First-principles data

H–Si(O)(O)–O–Si–CH3 dimer under −2% strain
functional: DFT (PBE)
strain and crowding energy: 0.77 eV per dimer

monoclinic sodium copper oxide (NaCuO2) (space group C2/m)
functional: r2SCAN+rVV10
volume: 11.1 Å³ per atom
measured: volume 11.44 Å³/atom (diffraction)